DFT results

- Pb2SO5 (C2/m): HSE06@PBE calculated energy gap 4.28 eV
- GeIn2O7Si (Cm, No. 8): DFT-PBEsol calculated energy gap 2.46 eV
- CdIn2HfO6 (P-6m2): SevenNet-l3i5 (machine-learned potential) Hill shear modulus 17.19 GPa, modulus of elasticity (Hill average) 49.18 GPa, elastic modulus C11 193.0 GPa, elastic modulus C12 186.2 GPa, elastic modulus C13 75.86 GPa, elastic modulus C33 115.3 GPa
- tetrataenite (FeNi), [110]–[001] shear strain: +3.6%: DFT-r2SCAN calculated energy gap 0.00 eV
- Sb2Te3, two-dimensional crystal, under an in-plane biaxial strain of +1%: PBE+D3(BJ) VBM depth below vacuum 4.97 eV
- Mg2H2O3, sheet, +1.5% biaxial strain in its plane: HSE06@PBE electron affinity χ 0.91 eV
- YGaAl2O6 (R3), on the lattice of ScGaAl2O6: DFT-PBE calculated energy gap 4.76 eV
- MgCdZnO3 (P3m1), -2% biaxial strain in the (0001) plane: DFT-PBE electron band mass 0.21 m0
- AlB2Ga3N6 (Cm, No. 8), at a pressure of 2.5 GPa: DFT (LDA) (remark: doubtful) hole effective mass (harmonic mean over directions) 0.708 m0
- Sr2MnFeO6 (P4/mmm): revPBE near-Fermi-level density of states (DOS, window half-width ≈ 0.2 eV) 0.207 states/eV per atom, spin polarisation in the vicinity of the Fermi level 26.78 %, highest spin moment of any atom 2.728 Bohr magnetons
- AsBe2K2P (P-6m2, No. 187): DFT-PBEsol bulk modulus B0 45 GPa
- MoSe2, two-dimensional crystal, uniaxial ΔL/L0 = +1.2% along the in-plane direction orthogonal to a shortest lattice vector: DFT (LDA) strain energy 1.565 meV per atom, uniaxial stress as force per unit width (positive for tension) 1.349 N/m
- ZrAs (Fm-3m), +0.5% biaxial strain in the (001) plane: DFT-PBEsol (remark: doubtful) strain energy 0.969 meV per atom
- C2NbTa (P-6m2, No. 187): DFT-r2SCAN (remark: doubtful) electronic density of states at the Fermi level N(EF) 0.456 states/eV per atom, mean Fermi speed 6.014 10⁵ m/s
- NiO, two-dimensional crystal, under an in-plane biaxial strain of -2%: DFT-PBE (remark: doubtful) wavenumber of the lowest-lying optical phonon at the Brillouin zone centre (negative if imaginary) 175.3 cm⁻¹
- CaHg2ZrS4 (Pc): DFT-PBEsol E_form -1.05 eV/atom
- cubic perovskite CsF3Mg, +2.4% biaxial strain parallel to (001), zero out-of-plane strain: HSE06@PBE calculated Eg^dir 8.803 eV
- Co9S8 (Fm-3m), -0.75% biaxial strain in the (110) plane: DFT-r2SCAN atomic volume 13.4 A^3/atom [observed: unstrained Co9S8 (Fm-3m): volume = 14.39 Å³/atom (diffraction)]
- Re7W (Pmmm, No. 47): DFT-PBEsol theoretical density 20.90 g cm⁻³, average nearest-neighbor distance 2.729 Å, a 2.754 Å, lattice constant b 5.505 Å, cell parameter along the c axis 7.796 Å, average of the 8 shortest interatomic distances from the Re site 2.740 Å
- AsB (P-6m2, No. 187): DFT (LDA) bulk modulus B0 64 GPa [observed: AsB (cubic, F-43m): bulk modulus = 142 GPa (single crystal)]
- Au2Na (Fd-3m), +0.75% uniaxial strain along [110]: PET-OMAD-S (machine-learned potential) strain energy 0.252 meV per atom, axial stress under uniaxial loading (tensile positive) 0.560 GPa
- FeBrI (R3m): rev-vdW-DF2 net magnetic moment μ 0.00 μB per atom
- K2Li8NbO10Ta (P1, No. 1): PET-OMat-S (machine-learned potential) atomic volume 11.3 A^3/atom
- PdSiTi (F-43m, No. 216): WC calculated energy gap 0.82 eV
- Al2AsSb (P-4m2, No. 115), biaxial ε∥ = +3%, (001) plane: GW (G0W0@PBE) calculated Eg^dir 1.131 eV
- C3Ta2Ti (P-3m1, No. 164), -1.5% axial strain in the [0001] direction: PET-OMAD-S (machine-learned potential) atomic volume 10.5 A^3/atom
- CoLi2NiO4 (Imma, No. 74), initial space group Imma (variant 1): DFT-PBEsol a 5.605 Å, lattice constant b 5.635 Å, cell parameter along the c axis 8.190 Å, theoretical density 5.020 g cm⁻³, average nearest-neighbor distance 1.939 Å, min. NN distance for Ni 1.915 Å
- zircon-type O4SiZr, -4.5% axial strain in the [110] direction: rigid-ion Morse (force field) atomic volume 10.8 A^3/atom [observed: unstrained O4SiZr (I41/amd): volume = 10.99 Å³/atom (diffraction)]
- CuGaO2 (P3m1, No. 156), same cell size and shape as CuAlO2: PW91 mean Fermi speed 1.089 10⁵ m/s
- Hf2S3Se5Zr2 (P3m1, No. 156), biaxial ε∥ = +1%, (0001) plane: PW91 calculated energy gap 0.28 eV
- Li2MgO6Si2 (R-3, No. 148), at a pressure of 3 GPa: HSE06@PBE calculated energy gap 5.59 eV
- Co4GeNi4Si3 (Pm, No. 6), -2% axial strain in the [010] direction: DFT-PBE strain energy 3.092 meV per atom, axial stress under uniaxial loading (tensile positive) -4.538 GPa